DFT results

Hf3Si2 in #127, biaxial ε∥ = -0.5%, (001) plane | r2SCAN meta-GGA | lattice constant a 6.964 Å | lattice constant c 3.677 Å | density 11.02 g/cm³ | mean distance to the nearest neighbour 2.612 Å | shortest distance from Si to its first shell of neighbours 2.435 Å | longest distance from Si to its first shell of neighbours 2.788 Å [measured: unstrained Hf3Si2 (U3Si2 type, P4/mbm): a = 7 Å, density 10.92 g/cm³]
KNaCdS2 in #13 | DFT-LDA | computed band gap 1.61 eV
cristobalite-type AlPO4 in I-4, -2% biaxial strain in the (001) plane | B1WC | volume 15.4 Å³/atom [measured: unstrained AlPO4 (P3121): volume 12.89 Å³/atom (diffraction)]
Sb3Ga2PAs4 in #44 | DFT-LDA (remark: doubtful: it includes the strain energy of another functional's geometry) | formation energy 0.12 eV/atom
zinc-blende SiGe, biaxial ε∥ = +1%, (110) plane | HSE06 hybrid DFT | computed band gap 1.04 eV [measured: Si0.5Ge0.5 (alloy, amorphous): optical gap 1.43 eV (film, hydrogenated a-Si,Ge:H, about 50 at.% Ge, magnetron sputtered, Tauc plot)]
Cs2ScAlTe4 in #5 | LC-ωPBE | computed band gap 7.39 eV
TaNbZnNi in #99 | PET-OMat-S (machine-learned potential) | formation energy -0.13 eV/atom
Sn2PbSi in #187, -2% uniaxial deformation along [0001] | r2SCAN meta-GGA (remark: without LO-TO splitting) | highest zone-center phonon 417 cm-1
CaAg3Ge in #99, with the lattice vectors of CaPd3Ge | r2SCAN meta-GGA | mean distance to the nearest neighbour 2.578 Å | mean distance from the Ag site to its first shell of neighbours 2.720 Å
MgZn3S2Te2 in #5, -0.8% uniaxial deformation along [100] | DFT (PBEsol) | lowest optical phonon at the zone centre (negative if imaginary) 63.94 cm⁻¹
Ca2MgSe3 in Immm | LAK (remark: doubtful) | electron effective mass 0.44 m_e
CdZn2S2Se in #21 | HSE06 hybrid DFT | computed band gap 1.81 eV
OsTlCl6 in #166 | DFT (PBEsol) | elastic Debye temperature 116.9 K
NaRuO3 in P21/m | HSE06 hybrid DFT | magnetic moment 0.20 μB/atom
LaAs2O4Br in #123 | vdW-DF-cx (remark: doubtful: the gap is so narrow that the bands may be inverted) | electron effective mass 0.15 m_e
LaPtNi in #74 | DFT (PBEsol) | volume 17.7 Å³/atom
ZrPt2Zn in #123 | DFT (PBEsol) | bulk modulus 193 GPa
TiV3In2C2 in #156 | MS0 | volume 13.5 Å³/atom
Na2HgBr3Cl in #8 | DFT (PBEsol) | computed smallest direct gap 2.292 eV
Cs2Cd2SSe2 in #12, +2% biaxial strain in (100), no Poisson relaxation | SevenNet-0+D3(BJ) (machine-learned potential) | lowest optical phonon at the zone centre (negative if imaginary) 32.70 cm⁻¹
MgAt2 in #137 | rVV10 (remark: doubtful) | hole mass (harmonic mean over directions) 1.294 m_e
LuCuSi in #194 | DFT (PBEsol) | computed band gap 0.00 eV
SbRh3 in #221, biaxial ε∥ = -2.4%, (001) plane | HISS | density of states within about 0.2 eV of the Fermi level 0.215 states/eV per atom | mean Fermi velocity 5.128 10⁵ m/s | energy relative to the unstrained cell 24.19 meV/atom | mean in-plane stress, positive in tension -11.47 GPa
Cs2PbSb2 in Ibam | HSE06 hybrid DFT | computed band gap 0.91 eV
Y3ScGe4 in Cm | SevenNet-0 (machine-learned potential) | transverse speed of sound in a polycrystal 1.962 km/s | elastic Debye temperature 234.5 K
Pd2InCu3 in #123, with the lattice vectors of Pd2AgCu3 | HISS | density of states within about 0.2 eV of the Fermi level 0.212 states/eV per atom
hafnium titanate (HfTiO4) in #109 | PET-OMat-S+D3(BJ) (machine-learned potential) | volume 11.5 Å³/atom
Be2Mg2SeTe3 in #115, with the lattice vectors of Be2Mg2STe3 | DD-RSH-CAM | computed smallest direct gap 3.129 eV
Ca2Rh3As in #166, biaxial ε∥ = -1%, (0001) plane | HSE06 hybrid DFT | density of states within about 0.2 eV of the Fermi level 0.358 states/eV per atom | energy relative to the unstrained cell 2.282 meV/atom | mean in-plane stress, positive in tension -2.289 GPa
AuNiIn in F-43m | rSCAN | density of states within about 0.2 eV of the Fermi level 0.643 states/eV per atom | mean Fermi velocity 6.570 10⁵ m/s
ZnHgSeTe in P3m1, +1.5% biaxial strain in the (001) plane | r2SCAN meta-GGA | strain normal to the (001) plane -0.973 %
AgFe2IO6 in #146 | vdW-DF2 | largest spin moment on one atom 3.660 μB